PBE+D3(BJ) gives a silicon substitutional on nitrogen in Al3NO3 (R-3m, No. 166) (substituted fraction x = 1/4) (remark: doubtful) a calculated largest spacing between adjacent energy levels near the Fermi level of 0.554 eV. PBE0 predicts that B2AsSb (R3m) has a calculated largest spacing between adjacent energy levels near the Fermi level of 2.099 eV and a calculated energy gap between occupied and unoccupied states of 2.099 eV. GGA-PBE gives a neutral O vacancy (next to 1 Ti) in tetragonal PbTiO3 (P4mm) (30-atom cell) a calculated largest spacing between adjacent energy levels near the Fermi level of 1.297 eV and a calculated energy gap between occupied and unoccupied states of 0.208 eV. mBJ gives monoclinic cesium bisulfate a calculated largest spacing between adjacent energy levels near the Fermi level of 8.858 eV and a calculated energy gap between occupied and unoccupied states of 8.858 eV. PBE0@PBE gives ordered Hf0.5Zr0.5O2 (Pc, No. 7) a calculated largest spacing between adjacent energy levels near the Fermi level of 6.635 eV and a calculated energy gap between occupied and unoccupied states of 6.635 eV. Measurements on Ga2AlN3 (alloy, P63mc) find a band gap of 4.09 eV (film, photoluminescence peak). revPBE+D3 gives an oxygen substitutional on nitrogen (next to 4 Ga) in Ga2AlN3 (P3m1, No. 156) (O doping level: 16.7%) a calculated largest spacing between adjacent energy levels near the Fermi level of 0.874 eV and a calculated energy gap between occupied and unoccupied states of 0.000 eV. HSE06@PBE gives ordered Hg0.2Zn0.8Te (I-4, No. 82) a calculated largest spacing between adjacent energy levels near the Fermi level of 1.763 eV and a calculated energy gap between occupied and unoccupied states of 1.763 eV. GGA-PBEsol gives F substituting for O (site 1 of 2) in Rb3NbO8 (I-42m) (1 in 16) a calculated largest spacing between adjacent energy levels near the Fermi level of 2.284 eV and a calculated energy gap between occupied and unoccupied states of 0.639 eV. r²SCAN predicts that a lanthanum substitutional on barium in Ba2H3NO6 (P-62m, No. 189) (substituted fraction x = 1/4) has a calculated largest spacing between adjacent energy levels near the Fermi level of 3.249 eV and a calculated energy gap between occupied and unoccupied states of 0.000 eV. HSE06@PBE predicts that Ga3P2As (P3m1, No. 156) has a calculated largest spacing between adjacent energy levels near the Fermi level of 2.058 eV and a calculated energy gap between occupied and unoccupied states of 2.058 eV. In the lab, undoped C (diamond, Fd-3m) shows a band gap of 5.3 eV (0 K). r²SCAN predicts that a substitutional arsenic atom in hexagonal diamond (carbon) (substituted fraction x = 1/72) has a calculated largest spacing between adjacent energy levels near the Fermi level of 3.228 eV and a calculated energy gap between occupied and unoccupied states of 0.000 eV. r2SCAN+rVV10 predicts that a neutral mercury-site vacancy in CdHgPI (Pmm2, No. 25) (32-atom supercell) (remark: doubtful) has a calculated largest spacing between adjacent energy levels near the Fermi level of 0.570 eV. HSEsol predicts that a sheet of Zn2PI has a calculated largest spacing between adjacent energy levels near the Fermi level of 1.980 eV and a calculated energy gap between occupied and unoccupied states of 1.980 eV. LDA gives ScInGaN3 (Imm2, No. 44) (biaxially strained by -2.4% in the (001) plane (tetragonal {001})) a calculated largest spacing between adjacent energy levels near the Fermi level of 1.060 eV and a calculated energy gap between occupied and unoccupied states of 1.060 eV. GGA-PBE gives a neutral zinc-site vacancy in MnZnSe2 (R3m, No. 160) (28-atom supercell) (remark: not the ground state) a calculated largest spacing between adjacent energy levels near the Fermi level of 0.288 eV and a calculated energy gap between occupied and unoccupied states of 0.000 eV. HSE06+D3(BJ) predicts that a gold substitutional on magnesium in MgAl2SiO6 (P-3m1, No. 164) (substituted fraction x = 1/4) (remark: doubtful: the moment doesn't fit the electron count, so bands are partly filled on this k-mesh) has a calculated largest spacing between adjacent energy levels near the Fermi level of 0.825 eV, a calculated energy gap between occupied and unoccupied states of 0.000 eV, a net spin magnetization integrated over the cell of 1.5 Bohr magnetons and a highest spin moment of any atom of 0.600 Bohr magnetons. Experimentally, Mg0.5Zn0.5O (alloy) has a band gap of 4.5 eV (film). GGA-PBEsol predicts that a neutral Zn vacancy in MgZnO2 (C2/m) (48-atom cell) (remark: doubtful: the moment doesn't fit the electron count, so bands are partly filled on this k-mesh) has a calculated largest spacing between adjacent energy levels near the Fermi level of 2.471 eV and a calculated energy gap between occupied and unoccupied states of 0.000 eV. PBE0 predicts that ordered Hg0.5Zn0.5Te (P3m1, No. 156) has a calculated largest spacing between adjacent energy levels near the Fermi level of 1.663 eV and a calculated energy gap between occupied and unoccupied states of 1.663 eV. As measured, Ga0.25Al0.75N (alloy, wurtzite, P63mc) has a band gap of 5.25 eV (film, 300 K, deep-UV photoluminescence). GGA-PBE gives a lead substitutional on gallium in ordered Ga0.25Al0.75N (P-42m, No. 111) (-3% biaxial strain in the (001) plane, 1/4 doping) a calculated largest spacing between adjacent energy levels near the Fermi level of 1.996 eV and a calculated energy gap between occupied and unoccupied states of 0.000 eV. HSE06@PBE predicts that As substituting for S (site 4 of 4) in SrB4S7 (Pmn21) (3.57% As) (remark: doubtful) has a calculated largest spacing between adjacent energy levels near the Fermi level of 1.470 eV. vdW-DF-cx gives ordered Hf0.25Zr0.75O2 (Immm, No. 71) a calculated largest spacing between adjacent energy levels near the Fermi level of 3.453 eV and a calculated energy gap between occupied and unoccupied states of 3.453 eV. PBE+D3(BJ) predicts that W3MoSe4Te4 (Cm) has a calculated largest spacing between adjacent energy levels near the Fermi level of 0.667 eV and a calculated energy gap between occupied and unoccupied states of 0.667 eV. When Mg0.2Zn0.8O (wurtzite, P63mc) is measured, the band gap is 3.58 eV (film, 300 K, UV-Vis transmittance and reflectance). PBE+D4 gives MgZn4O5 (R3m) a calculated largest spacing between adjacent energy levels near the Fermi level of 0.885 eV and a calculated energy gap between occupied and unoccupied states of 0.885 eV. Measurements on K2PdC2 (P-3m1) find an optical gap of 2.55 eV (at the absorption edge's inflection point, at an unstated temperature, by diffuse reflectance, on a powder). GGA-PBE predicts that a neutral native carbon interstitial in K2PdC2 (P-3m1, No. 164) (30-atom supercell) has a calculated largest spacing between adjacent energy levels near the Fermi level of 0.614 eV and a calculated energy gap between occupied and unoccupied states of 0.282 eV. Experimentally, undoped Si (open-framework Si24, Cmcm) has a band gap of 1.3 eV (quasidirect). PBE0 gives a neutral Si interstitial in open-framework Si (Si24) (Cmcm) (36-atom cell) a calculated largest spacing between adjacent energy levels near the Fermi level of 0.256 eV and a calculated energy gap between occupied and unoccupied states of 0.000 eV. GGA-PBE gives YAl2N3 (Cmc21, No. 36) a calculated largest spacing between adjacent energy levels near the Fermi level of 2.299 eV and a calculated energy gap between occupied and unoccupied states of 2.299 eV. LDA gives ZrSnS4 (P3m1, No. 156) a calculated largest spacing between adjacent energy levels near the Fermi level of 0.704 eV and a calculated energy gap between occupied and unoccupied states of 0.704 eV. SCAN predicts that CsLaAsCl (R3m) has a calculated largest spacing between adjacent energy levels near the Fermi level of 1.816 eV and a calculated energy gap between occupied and unoccupied states of 1.816 eV. PBE+D3 gives a neutral S vacancy in rock-salt MgS (Fm-3m) (32-atom cell) a calculated largest spacing between adjacent energy levels near the Fermi level of 1.345 eV and a calculated energy gap between occupied and unoccupied states of 1.345 eV. GGA-PBE predicts that Zn2InGa3O8 (R-3m, No. 166) has a calculated largest spacing between adjacent energy levels near the Fermi level of 1.815 eV and a calculated energy gap between occupied and unoccupied states of 1.815 eV. Experimentally, Si0.5Ge0.5 (alloy, amorphous) has an optical gap of 1.45 eV (film, hydrogenated a-Si,Ge:H, about 50 at.% Ge, glow discharge, Tauc plot). B3LYP predicts that an antimony substitutional on silicon (site 2 of 6) in ordered Si0.5Ge0.5 (P3m1, No. 156) (substituted fraction x = 1/18) (remark: doubtful: the moment doesn't fit the electron count, so bands are partly filled on this k-mesh) has a calculated largest spacing between adjacent energy levels near the Fermi level of 0.951 eV, a calculated energy gap between occupied and unoccupied states of 0.000 eV, a net spin magnetization integrated over the cell of 0.504 Bohr magnetons and a highest spin moment of any atom of 0.032 Bohr magnetons. Measurements on undoped Si3N4 (amorphous) find a band gap of 5.0 eV (stoichiometric). GGA-PBEsol gives an oxygen substitutional on nitrogen (site 1 of 2) in beta-silicon nitride (substituted fraction x = 1/16) a calculated largest spacing between adjacent energy levels near the Fermi level of 3.873 eV and a calculated energy gap between occupied and unoccupied states of 0.000 eV.